Compound & Symmetry & System & Theory & Calculated E$_g$^dir [eV] & experiment \\
\hline
Al$_3$BP$_4$ & R3m & - & r2SCAN meta-GGA & 1.431 & - \\
hafnium trisulfide & P2$_1$/m & +2% uniaxial strain along [100] & rMGGAC & 1.698 & HfS3 (monoclinic ZrSe3-type, P21/m): smallest direct gap 2.3 eV (nanostructure, UV-vis-NIR absorption) \\